Computed values

Q: What does r2SCAN+DMFT at 600 K with a fixed double counting give for filled skutterudite CaFe4As12 (double counting: fixed, bands: r2scan, kelvin: 600)?
A: The magnetic-ion PDOS normalized to the total DOS at the poorer DMFT gap edge (0 when the gap is absent or determined by a wide band) is 0.00 %.

Task: estimate the r²SCAN result for SbO2 [Pna21].
Answer: volume 13.0 Å³/atom
In experiments on it, the volume is 12.81 Å³/atom (diffraction).

Q: What does HSE give for NiN2O2F4 [P2_1/c]?
A: The calculated minimum vertical gap between the valence and conduction bands is 2.75 eV.

Task: estimate the r²SCAN result for GaGeO3 [P-31m].
Answer: magnetization M 0.00 μB per atom

Task: estimate the r2SCAN+U result for KFeO2 [C2/c].
Answer: largest atomic magnetic moment 3.67 μB, net magnetization 0.00 T and E(lowest non-FM order) − E(FM) -109.3 meV per magnetic atom
When KFeO2 (Pbca) is measured, the ordered moment is 3.91 μB (for Fe, neutron powder diffraction).

Q: What does r2SCAN+D4 give for the (21-30) VZn2 surface [P6/mmm]?
A: The surface energy σ is 1.83 J m⁻².

Task: estimate the r²SCAN result for LiCa3IrO6 [R-3c].
Answer: crystallographic density Dx 5.24 g/cm3, E_compound − E_competing phases -7 meV atom⁻¹ and atomization energy per atom 5.31 eV/atom

Task: estimate the r²SCAN result for InMoF6 [R-3].
Answer: volume 14.4 Å³/atom

Q: What does r²SCAN give for Co2NiIn7 [I4/mmm]?
A: The calculated energy band gap is 0.00 eV.

Q: What does r²SCAN give for SrHfAs2 [R-3m]?
A: The crystallographic density Dx is 7.01 g/cm3, the E_compound − E_competing phases is -107 meV atom⁻¹, the atomization energy per atom is 4.80 eV/atom and the density of states at the Fermi level is 0.10 per eV per atom.

Q: What does r2SCAN+U give for Co2VO5 [Cc]?
A: The crystallographic density Dx is 5.06 g/cm3 and the E_compound − E_competing phases is 101 meV atom⁻¹.

Q: What does r2SCAN+rVV10 give for Y2ZnAs2Se [I4/mmm]?
A: The magnetization M is 0.00 μB per atom.

Task: estimate the r²SCAN result for Ni6Ir [P-1].
Answer: largest atomic magnetic moment 0.89 μB, net magnetization 0.79 T, absolute value of the spin polarization at EF 64 % and E(lowest non-FM order) − E(FM) 19 meV per magnetic atom

Q: What does r2SCAN+U give for CuNi4O5 [C2/m]?
A: The G is 88 GPa and the elastic modulus is 230 GPa.

Task: estimate the r²SCAN result for KBaAlO3 [Cc].
Answer: crystallographic density Dx 4.48 g/cm3 and atomization energy per atom 5.16 eV/atom

Task: estimate the r²SCAN result for SiO2 [C2/m].
Answer: formation energy from the elements -3.00 eV/atom
Experimentally, SiO2 (alpha, P3121) has a formation enthalpy of -910.94 kJ/mol, or -3.1471 eV/atom (298 K).